Simulation summary

| formula | symmetry | system | theory | calculated smallest direct gap [eV] | measured |
|---|---|---|---|---|---|
| akimotoite (magnesium metasilicate) | - | - | HSE06+D3(BJ) | 8.123 | MgSiO3 (enstatite, Pbca): band gap = 8.8 eV (300 K, normal-incidence specular reflectance) |
| tetragonal BiLiO2 | P4mm | +4.5% biaxial strain in the (100) plane | PBE+D3(BJ) | 1.538 | - |
| tetragonal SnHfCa2O6 | P4/mmm | - | HSE06@PBE | 5.009 | - |
| Zr2Br3Cl5 | P1 | - | HSE06 | 4.236 | - |
| tetragonal ordered Mg0.8Cd0.2O | I4/mmm | - | PBEsol | 2.827 | - |
| tetragonal Al2GaSb3 | I-4m2 | -0.5% uniaxial strain along [001] | PBE0 | 2.012 | - |
| monoclinic MoVTaO8 | Cm | - | WC | 1.440 | - |
| rhombohedral perovskite LAO | - | +3% biaxial strain in the (0001) plane, other dimensions held | LDA | 3.959 | unstrained LaAlO3 (R-3c): band gap = 5.6 eV (single crystal, optical measurement) |
| rhombohedral Pb7S4Se3 | R3m | - | RPBE | 0.659 | - |
| trigonal HgCd5S2Se4 | P3m1 | +1.6% biaxial strain in the (0001) plane | HSE06@PBE | 1.040 | - |
| cubic boron arsenide | - | +2.25% shear strain between [110] and [001] | HSE06 | 3.873 | unstrained BAs (F-43m): smallest direct gap = 4.12 eV (298 K, ellipsometry) |
| tetragonal Al2BiLuO6 | P4/mmm | - | PBEsol | 3.041 | - |